{"formula": "In", "sg": "I4/mmm, #139", "case": "at a pressure of 2 GPa", "xc": "PBEsol", "density of states within about 0.2 eV of the Fermi level [states/eV per atom]": 0.427, "mean Fermi velocity [10⁵ m/s]": 15.52, "Drude plasma energy (mean over directions) [eV]": 11.12, "Drude plasma energy (in the basal plane) [eV]": 11.34, "Drude plasma energy (along c) [eV]": 10.65, "resistivity times mean free path, ρλ (mean over directions) [10⁻¹⁶ Ω m²]": 6.692, "experiment": "In (I4/mmm) at ambient pressure: plasma energy = 10.9 eV (unrestricted Drude plus two-Lorentz fit)"}
{"formula": "δ′-LiAl3", "sg": "Pm-3m", "xc": "PBEsol", "density of states within about 0.2 eV of the Fermi level [states/eV per atom]": 0.314, "mean Fermi velocity [10⁵ m/s]": 11.93, "shear modulus (Hill average) [GPa]": 43.66, "Young's modulus (Hill average) [GPa]": 107.7, "elastic constant C11 [GPa]": 127.3, "elastic constant C12 [GPa]": 37.36}
{"formula": "gamma-MoC", "sg": "P-6m2, #187", "case": "at a pressure of 10 GPa", "xc": "PBE", "density of states within about 0.2 eV of the Fermi level [states/eV per atom]": 0.207, "mean Fermi velocity [10⁵ m/s]": 5.718}
{"formula": "TaP", "sg": "P-6m2", "case": "on the lattice of MoP", "xc": "PBEsol", "density of states within about 0.2 eV of the Fermi level [states/eV per atom]": 0.153, "mean Fermi velocity [10⁵ m/s]": 4.625, "Drude plasma energy (mean over directions) [eV]": 2.519, "Drude plasma energy (in the basal plane) [eV]": 2.278, "Drude plasma energy (along c) [eV]": 2.942, "resistivity times mean free path, ρλ (mean over directions) [10⁻¹⁶ Ω m²]": 39.37}
{"formula": "Ba2N", "sg": "R-3m, #166", "case": "+2.4% equibiaxial strain in (0001), other strain components zero", "xc": "revPBE", "density of states within about 0.2 eV of the Fermi level [states/eV per atom]": 0.547, "mean Fermi velocity [10⁵ m/s]": 3.007}
{"formula": "B2 ZrRu", "case": "ε_biax = +1.5% in the (001) plane", "xc": "r²SCAN", "density of states within about 0.2 eV of the Fermi level [states/eV per atom]": 0.261, "Drude plasma energy (mean over directions) [eV]": 4.640, "Drude plasma energy (in the basal plane) [eV]": 4.620, "Drude plasma energy (along c) [eV]": 4.680, "resistivity times mean free path, ρλ (mean over directions) [10⁻¹⁶ Ω m²]": 18.06, "resistivity times mean free path, ρλ (in the basal plane) [10⁻¹⁶ Ω m²]": 18.09}
{"formula": "hexagonal close-packed Os", "case": "at a pressure of 6 GPa", "xc": "PBEsol", "density of states within about 0.2 eV of the Fermi level [states/eV per atom]": 0.576, "mean Fermi velocity [10⁵ m/s]": 8.143, "shear modulus (Hill average) [GPa]": 296.1, "Young's modulus (Hill average) [GPa]": 732.3, "elastic constant C11 [GPa]": 842.8, "elastic constant C12 [GPa]": 264.9, "experiment": "Os (P63/mmc) at ambient pressure: shear modulus = 275.2 GPa (single crystal, Hill average of measured single-crystal constants), C11 = 749.5 GPa (single crystal, 300 K), C12 = 229.9 GPa (single crystal, 300 K); Os (hexagonal, P63/mmc) at ambient pressure: Young's modulus = 620 GPa (298 K)"}
{"formula": "OsSe2", "sg": "P42/mnm, #136", "xc": "PW91", "density of states within about 0.2 eV of the Fermi level [states/eV per atom]": 0.364}
{"formula": "TaVC2", "sg": "P-6m2, #187", "case": "at the lattice parameters of TaNbC2", "xc": "r²SCAN", "density of states within about 0.2 eV of the Fermi level [states/eV per atom]": 0.620, "mean Fermi velocity [10⁵ m/s]": 4.095, "Drude plasma energy (mean over directions) [eV]": 4.934, "Drude plasma energy (in the basal plane) [eV]": 4.219, "Drude plasma energy (along c) [eV]": 6.117, "resistivity times mean free path, ρλ (mean over directions) [10⁻¹⁶ Ω m²]": 9.258}
{"formula": "Lu", "sg": "P63/mmc", "case": "at 0.5 GPa", "xc": "PBEsol", "density of states within about 0.2 eV of the Fermi level [states/eV per atom]": 1.572, "mean Fermi velocity [10⁵ m/s]": 3.376, "shear modulus (Hill average) [GPa]": 36.35, "Young's modulus (Hill average) [GPa]": 88.65, "elastic constant C11 [GPa]": 102.7, "elastic constant C12 [GPa]": 31.49, "experiment": "Lu (P63/mmc) at ambient pressure: C12 = 32 GPa (single crystal); Lu (hcp, P63/mmc) at ambient pressure: shear modulus = 27.2 GPa (300 K), Young's modulus = 68.4 GPa (300 K), C11 = 86.23 GPa (single crystal, 300 K)"}
{"formula": "A15 V3Sn", "xc": "LAK", "density of states within about 0.2 eV of the Fermi level [states/eV per atom]": 1.155}
{"formula": "AgCd", "sg": "Pm-3m", "case": "at 3 GPa", "xc": "PBEsol", "density of states within about 0.2 eV of the Fermi level [states/eV per atom]": 0.244, "mean Fermi velocity [10⁵ m/s]": 14.71, "Drude plasma energy (mean over directions) [eV]": 9.313, "resistivity times mean free path, ρλ (mean over directions) [10⁻¹⁶ Ω m²]": 8.809}